DFT results

willemite-II silicon nitride (I-43d), under biaxial strain of +1% in the (001) plane
functional: HSE06@PBE
calculated band gap: 5.45 eV
observed: unstrained Si3N4 (amorphous): band gap 5.0 eV (298 K)

Pb₈S₂Se₃Te₃ (Pmm2), +1% uniaxial deformation along [001]
functional: HSE06@PBE
calculated band gap: 0.81 eV

MgScGaO₄ (R3m), under biaxial strain of +1.5% in the (0001) plane
functional: mBJ
mean electron mass: 0.56 electron masses

ordered VSe₀.₅S₀.₅ (P-6m2)
functional: MACE-MPA-0 (machine-learned potential)
remark: not the ground state; doubtful: it relaxed to a cell whose proportions differ from the given one's by over 8%
lowest optical phonon at the zone centre (negative if imaginary): 158.1 cm⁻¹

ordered Sn₀.₅Ge₀.₂₅Si₀.₂₅ (Pmm2)
functional: PET-MAD-S 1.6 (machine-learned potential)
shear modulus (Hill average): 28.54 GPa
Young's modulus (Hill average): 72.70 GPa

alpha-sodium disulfide, under biaxial strain of +0.8% in the (0001) plane
functional: PET-OMAD-S+D3(BJ) (machine-learned potential)
energy relative to the unstrained cell: 0.629 meV/atom
mean in-plane stress, positive in tension: 0.589 GPa

NaH₂AlCO₅ (Imma)
functional: HSE06@PBE
calculated smallest direct gap: 7.470 eV

rock-salt zinc(II) sulfide
functional: PET-MAD-S 1.6+D3(BJ) (machine-learned potential)
volume: 15.9 Å³ per atom
observed: ZnS (P63mc): volume 19.81 Å³/atom (diffraction)